Computed values

We ran SevenNet-l3i5 (machine-learned potential) on monoclinic Cu3AuPd6 (space group C2) and found that its E_f is -0.09 eV atom⁻¹.

We ran GGA-PBEsol on InGa4P5 (space group Cm) and found that its E_f is -0.35 eV atom⁻¹.

In the lab, CuAsS (Pnma) shows a formation enthalpy of -64.3 kJ/mol (at 298 K, by electromotive force measurements). When CuAsS (space group Pbcn) is calculated with HSE (remark: doubtful: it includes the strain energy of another functional's geometry), the E_f is -0.25 eV atom⁻¹.

We ran PET-MAD-S 1.6+D3(BJ) (machine-learned potential) on triclinic BaGe7P10 (space group P1) and found that its E_f is -0.19 eV atom⁻¹.

When rhombohedral B3Al5As3Sb5 (space group R3m) is calculated with PET-OMat-S (machine-learned potential), the E_f is 0.12 eV atom⁻¹.

When tetragonal LiTiZr2O6 (space group I4/m) is calculated with r²SCAN, the E_f is -2.98 eV atom⁻¹.

We ran GGA-PBEsol on rhombohedral Na2ScInCl6 (space group R3) (ordered R3 structure with 38% unlike-atom pairs) and found that its E_f is -1.75 eV atom⁻¹.

When Mo2WNi3AlGe2 (space group Pm) is calculated with r²SCAN+rVV10 (remark: doubtful: it includes the strain energy of another functional's geometry), the E_f is -0.10 eV atom⁻¹.

When Hg2Sn2STe3 (space group Pmmm) is calculated with GGA-PBEsol, the E_f is -0.21 eV atom⁻¹.

When monoclinic HfTi2S6 (space group C2/m) is calculated with SevenNet-l3i5 (machine-learned potential), the E_f is -1.19 eV atom⁻¹.

When tetragonal Nb2Mn (space group I4/mmm) is calculated with HSE, the E_f is 0.41 eV atom⁻¹.

When tetragonal Fe3InCd2 (space group P4/mmm) is calculated with DFT-LDA, the E_f is 0.36 eV atom⁻¹.

We ran GGA-PBEsol on hexagonal Mn6AlGe (space group P-6m2) (remark: not the ground state) and found that its E_f is -0.05 eV atom⁻¹.

When Pt3Au (space group Pm-3m) is calculated with MACE-MPA-0 (machine-learned potential), the E_f is 0.07 eV atom⁻¹.

We ran BEEF-vdW on hexagonal NbRu2 (space group P63/mmc) (remark: doubtful: it includes the strain energy of another functional's geometry) and found that its E_f is -0.08 eV atom⁻¹.

When Rb2YBiS4 (space group P2/m) is calculated with PET-OMAD-S (machine-learned potential), the E_f is -1.37 eV atom⁻¹.

We ran MACE-MPA-0 (machine-learned potential) on tetragonal HfNiSiAs (space group P4/nmm) and found that its E_f is -0.63 eV atom⁻¹.

We ran GGA-PBEsol on tetragonal Cu3S2Se (space group P-4m2) and found that its E_f is -0.18 eV atom⁻¹.

We ran HSE on monoclinic Ga2Al4N3As3 (space group Cm) (remark: doubtful: it includes the strain energy of another functional's geometry) and found that its E_f is -0.51 eV atom⁻¹.

When orthorhombic ScZr2Au3Al3 (space group Amm2) is calculated with PBEsol+SOC, the E_f is -0.76 eV atom⁻¹.

When orthorhombic PbTi2SnO6 (space group Amm2) is calculated with r²SCAN, the E_f is -2.55 eV atom⁻¹.

We ran BEEF-vdW on rhombohedral Ca2MnBr6 (space group R-3) and found that its E_f is -1.87 eV atom⁻¹.

We ran RPA@r²SCAN on cubic BiNiO3 (space group Pm-3m) and found that its E_f is -0.95 eV atom⁻¹.

When rock-salt GeC (space group Fm-3m) is calculated with GGA-PBEsol, the E_f is 1.15 eV atom⁻¹.